Within mBEEF, Ru3Te2 (space group R32) is found to have a calculated band gap of 0.00 eV.

Within r2SCAN, La2Rh4GaAl3 (space group P-4m2) (remark: without LO-TO splitting) is found to have a highest-frequency Γ mode without LO–TO splitting of 339 1/cm.

C$_{10}$H$_{12}$N$_2$ (space group P2$_1$/c) (at 1.5 GPa) was studied in rVV10, where its cell volume per atom equals 7.8 Å^3/atom. Experimentally, C10H12N2 (P21/c) at ambient pressure has a volume of 9.28 Å³/atom (298 K, diffraction).

MnNi$_2$ (space group C2/m) (uniaxially strained by +2.25% along [010]) was studied in PBEsol+DMFT, where its largest local d moment surviving at long times in the paramagnet equals 3.328 Bohr magnetons and its largest unscreened (instantaneous) d-shell local moment equals 3.538 Bohr magnetons.

Within PBEsol, Sr4Ga3Ge (space group Pmm2) is found to have an E$_{form}$ of -0.48 eV per atom.

Within PBEsol, Cs2CdGeTe4 (space group I-42m) is found to have a cell volume per atom of 36.9 Å^3/atom.

Within PBEsol, K$_2$CrCl$_2$Br$_2$ (space group I4/mmm) is found to have a total magnetic moment per atom of 0.57 μB per atom.

Within PBEsol, L21 ZrCo$_2$Al is found to have a total magnetic moment per atom of 0.24 μB per atom. When it is measured, the saturation moment per atom is 0.15 μB (L2_1).

SrCu$_4$P$_3$ (space group P4/mmm) was studied in r2SCAN, where its cell volume per atom equals 15.3 Å^3/atom.

NbWTi₄Si₂C₈ (space group Pm) was studied in HSEsol, where its density of states within about 0.4 eV of the Fermi energy equals 0.197 states/eV per atom.

C$_{10}$H$_6$O$_6$ (space group C2/c) (at 6 GPa) was studied in rVV10, where its cell volume per atom equals 8.1 Å^3/atom. In the lab, C10H6O6 (C2/c) at ambient pressure shows a volume of 10.47 Å³/atom (296 K, diffraction).

Within r2SCAN, Cs$_4$Tl$_4$Te$_4$SeS (space group P$\bar{1}$) (-0.75% biaxial strain parallel to (001)) is found to have a cell volume per atom of 42.9 Å^3/atom.

GeSi$_5$ (space group P3m1) (uniaxially strained by -2.4% along [11$\bar{2}$0]) was studied in PBEsol, where its cell volume per atom equals 20.1 Å^3/atom.

Within EAM (force field), Ta$_3$Pt$_3$Cu$_4$ (space group P3m1) (remark: without LO-TO splitting) is found to have a highest-frequency Γ mode without LO–TO splitting of 244 1/cm.

Within WC, Cu$_2$NiSn (space group P4/mmm) (uniaxially strained by -3% along [110]) (remark: doubtful) is found to have a strain energy E$_s$ of 7.488 meV/atom.

Within HSE06+D3(BJ), C$_{10}$H$_{10}$Br$_2$CdN$_6$O$_2$ (space group P$\bar{1}$) (at the lattice parameters of C$_{10}$H$_{10}$Cl$_2$CdN$_6$O$_2$) (remark: doubtful) is found to have a hole conductivity effective mass (directional harmonic mean) of 1.523 m_0.